Calculated properties

r²SCAN gives NaSi19C18H15 (space group P1) a volume of 11.5 Å³ per atom.

In the lab, AgSbS2 (C2/c) shows a volume of 23.17 Å³/atom (diffraction). r2SCAN+D4 predicts that AgSbS2 (space group Pnma) has a volume of 23.4 Å³ per atom.

r²SCAN gives Lu2Hf3 (space group Cmme) (remark: the magnetic order is undecided) a net magnetic moment of 0.06 μB per atom.

r²SCAN predicts that LiMn2Si2Te6 (space group R3) has a largest atomic moment of 4.33 μB, a magnetisation of 0.00 T, a size of the spin polarisation at Fermi level of 0.00 % and a lead of parallel spins over the best other order of -7 meV per magnetic atom.

r2SCAN (on a learned potential's structures, which DFT didn't relax again where its forces were small, with any size correction from that potential's own relaxations) gives Ba8Zr3Sb4O24 (space group Cmmm) (ion: Cu, by: interstitial, directions: 1) a migration barrier for interstitial Cu along the easiest path of 3.31 eV.

HSE gives Sr16Ti15TeO48 (space group R3m) (spin polarization neglected) a volume of 12.1 Å³ per atom.

r²SCAN predicts that AlReO4 (space group P2/c) has a net magnetic moment of 0.00 μB per atom.

In experiments on NiTe (NiAs type, P63/mmc), the density is 8.5 g/cm³ (X-ray density, X-ray powder diffraction). In experiments on NiTe (P63/mmc), the cohesive energy is 660 kJ/mol (heats of formation). r²SCAN predicts that NiTe (space group Cmcm) has a density of 7.93 g/cm³, an energy above competing phases of 72 meV/atom, a cohesive energy of 3.59 eV/atom and a states at Fermi level of 0.49 per eV per atom.

r2SCAN+rVV10 gives Mg19Sb13 (space group P2/m) a formation energy of -0.38 eV per atom.

r2SCAN+rVV10 predicts that CsSc3Te4 (space group R-3m) has a surface energy of the lowest termination of the easiest face of 0.45 J/m² and a work function of the lowest termination of the easiest face of 1.88 eV.

HSE gives Pb2InTe2Br (space group Immm) a theoretical least direct gap of 0.61 eV.

r²SCAN gives HgTe (space group Pmma) a net magnetic moment of 0.00 μB per atom.

r2SCAN+rVV10 predicts that Pt2SbAs3 (101) (space group P21) has a work function of 4.73 eV.

HSE06 with spin-orbit coupling where it matters, at 300 K gives MgZn2BeTe4 (space group I-42m) a density-of-states mass of the holes in HSE06 of 0.74 mₑ.

r²SCAN gives Mg8WO4(SO4)7 (space group Cmm2) a mean linear thermal expansion at 300 K in the full quasi-harmonic approximation by r2SCAN of 14.9 10⁻⁶/K and a share of the positive part of the expansion at 300 K that modes with a negative Grüneisen parameter cancel, by r2SCAN of 0.00 %.

DD-r2SCANH with spin-orbit coupling gives LaCu3Ga2Rh2O12 (space group Pn-3) a theoretical band gap of 0.53 eV.

RPA, on RPBE's structures predicts that PtGaGe (111) (space group F-43m) (sites: 2) has an adsorption energy of CO in the RPA of -0.20 eV.

r²SCAN predicts that V6O11F (space group Amm2) has a net magnetic moment of 0.39 μB per atom.

r2SCAN+rVV10 predicts that Ta35AgTe5Se5 (space group P2) has a net magnetic moment of 0.00 μB per atom.

r²SCAN predicts that CaHoTl2 (space group P4/mmm) has a density of 9.32 g/cm³, an energy above competing phases of 13 meV/atom and a states at Fermi level of 0.55 per eV per atom.

r²SCAN predicts that ZnAl3GeN5 (space group P1) has a volume of 10.8 Å³ per atom.

r2SCAN+rVV10 gives Y2MgPo4 (space group Pnma) a formation energy of -1.13 eV per atom.

r²SCAN predicts that Rb3TlCu2Nb2O2Te6 (space group P-1) has a net magnetic moment of 0.00 μB per atom.

r2SCAN+rVV10 predicts that CsLa2Te3 (space group P63/mmc) has a bulk modulus of 35 GPa.

r²SCAN gives Ni24Ru3OsZn4 (space group P4/mmm) a net magnetic moment of 0.67 μB per atom.

r2SCAN+U predicts that V2Mo3O12 (space group C2/c) has a shear modulus of 27 GPa and a Young's modulus of 69 GPa.

r²SCAN gives BeAl2O4 (0001) (space group R-3) a surface energy of 1.57 J/m².

r2SCAN+rVV10 gives Cs3K3Ba4Ta2O12 (space group F222) a bulk modulus of 41 GPa.

GGA-PBEsol predicts that NiPt2 (space group P-3m1) has a volume of 13.7 Å³ per atom.

r²SCAN predicts that Pd12Ag6Tl (space group R-3) has a bulk modulus of 149 GPa.

r2SCANh predicts that PdGe23N32 (space group R-3m) has a theoretical band gap of 3.36 eV.

TASK predicts that LiCuAl2O4 (space group P-3m1) has a theoretical excess of the least direct gap over the band gap in TASK of 0.18 eV.